DFT (PBEsol) run on alpha-Zr finished: D(E) averaged from about 0.2 eV below to about 0.2 eV above EF = 1.113 states/eV per atom, Voigt–Reuss–Hill shear modulus = 31.16 GPa, isotropic Young's modulus in the Voigt–Reuss–Hill (VRH) scheme = 84.59 GPa, elastic constant C11 = 143.5 GPa, elastic constant C12 = 70.33 GPa, elastic constant C13 = 73.09 GPa [experimental value: shear modulus 34.5 GPa (hcp), Young's modulus 98 GPa (hcp), C11 143.5 GPa (single crystal, 300 K), C12 74 GPa (experimental value quoted from Landolt-Börnstein), C13 65.88 GPa (hcp, single crystal, 298 K)]
PBE+D3(BJ) run on 3C-Ag (remark: doubtful) finished: D(E) averaged from about 0.2 eV below to about 0.2 eV above EF = 0.262 states/eV per atom
optB88-vdW run on monoclinic Se4WZr (P2/m) finished: D(E) averaged from about 0.2 eV below to about 0.2 eV above EF = 0.584 states/eV per atom
DFT (PBEsol) run on In2GaTe2Se (Immm), at 3 GPa finished: D(E) averaged from about 0.2 eV below to about 0.2 eV above EF = 0.336 states/eV per atom
DFT (PBEsol) run on cubic IrSi (F-43m), at 12 GPa finished: D(E) averaged from about 0.2 eV below to about 0.2 eV above EF = 0.341 states/eV per atom, Fermi-surface average of vF = 8.999 10⁵ m/s
DFT (PBE) run on hexagonal Co3Ge2Hf3Si (P-6) finished: D(E) averaged from about 0.2 eV below to about 0.2 eV above EF = 0.624 states/eV per atom, spin polarisation near the Fermi level = 4.37 %, largest single-site spin moment (m_max) = 0.226 Bohr magnetons
DFT (PBEsol) run on B11 AgZr finished: D(E) averaged from about 0.2 eV below to about 0.2 eV above EF = 0.562 states/eV per atom, Fermi-surface average of vF = 4.778 10⁵ m/s
PW91 run on tetragonal BiMnPbSr (I4/mmm) (remark: not the ground state) finished: D(E) averaged from about 0.2 eV below to about 0.2 eV above EF = 0.883 states/eV per atom, spin polarisation near the Fermi level = -20.16 %, largest single-site spin moment (m_max) = 3.785 Bohr magnetons
DFT (r2SCAN) run on orthorhombic SiW (Cmmm), in the TiSi lattice finished: D(E) averaged from about 0.2 eV below to about 0.2 eV above EF = 0.700 states/eV per atom, Fermi-surface average of vF = 7.082 10⁵ m/s
DFT-LDA run on orthorhombic HfN4TiZr2 (Pmm2) finished: D(E) averaged from about 0.2 eV below to about 0.2 eV above EF = 0.357 states/eV per atom
r2SCAN+rVV10 run on orthorhombic BiSbSe4 (Cmmm), in the BiVSe4 lattice finished: D(E) averaged from about 0.2 eV below to about 0.2 eV above EF = 0.427 states/eV per atom
optB86b-vdW run on monoclinic LiNbS3 (C2/m), at 16 GPa finished: D(E) averaged from about 0.2 eV below to about 0.2 eV above EF = 0.212 states/eV per atom